We ran DFT (PBEsol) on K₂GeI₄ [I4/mmm, No. 139] and found that its bulk modulus K is 15 GPa.

When FeCo₂InN [P4/mmm, No. 123] is calculated with PET-OMat-S (machine-learned potential) (remark: without LO-TO splitting), the highest optical phonon frequency at Γ is 524 cm-1.

We ran DFT (r2SCAN) on CaAl₂Te₄ [I422, No. 97] and found that its heat of formation is -0.91 eV per atom.

When PdGa₅ [I4/mcm, No. 140] is calculated with DFT (r2SCAN), the length of lattice vector a is 6.428 angstrom, the unit-cell edge length c is 9.927 angstrom, the density ρ is 7.368 g cm⁻³, the average nearest-neighbor distance is 2.583 angstrom, the shortest Pd nearest-neighbour distance is 2.482 angstrom and the longest Pd–X distance (X = first-shell neighbor) is 2.698 angstrom. Measurements on it find a = 6.435, c = 9.987 Å (powder XRD).

We ran DFT (r2SCAN) on CsRbAg2Br6 [P4/mmm] (P4/mmm order with 33% unlike pairs) (remark: doubtful: the cells may differ in a second way, such as a distortion that only some of them made, so their differences needn't come from the stated change) and found that its electronic DOS in a window of about ±0.4 eV centered on the Fermi energy is 0.273 states/eV per atom and its energy relative to the ordered I-4m2 structure is 0.508 meV per atom.

We ran hybrid DFT (HSE06) on Zn₂InP₂ [I4/mmm, No. 139] and found that its electronic DOS in a window of about ±0.2 eV centered on the Fermi energy is 0.350 states/eV per atom.

When HfZrSnSe₆ [P312, No. 149] is calculated with PBEsol0, the calculated energy band gap is 1.12 eV.

When Ag₈Ni [I4/mmm, No. 139] (under biaxial strain of -1.5% in the (001) plane) is calculated with MVS, the electronic DOS in a window of about ±0.2 eV centered on the Fermi energy is 0.320 states/eV per atom.